When Na3InI2Cl4 [P-1, no. 2] (+1% biaxial strain in the (001) plane) is calculated with HSE06, the V/N is 30.4 Å³ per atom.

In experiments on ScN (Fm-3m), the static permittivity is 29.5 (film, spectroscopic ellipsometry). We ran r²SCAN on zinc-blende scandium(III) nitride and found that its static ε_r is 12.5.

When Cs2CaS2 [Ibam, no. 72] (on the lattice of Cs2CaSe2) is calculated with HSE06, the calculated lowest direct bandgap is 3.418 eV.

We ran GGA-PBEsol on Mo2Co3Ag [P-6m2] (on the lattice of Mo2Co3Ni) (remark: doubtful: the cells may be in different spin or electronic states, so their differences needn't come from the stated change) and found that its net magnetic moment μ is 0.06 Bohr magnetons per atom.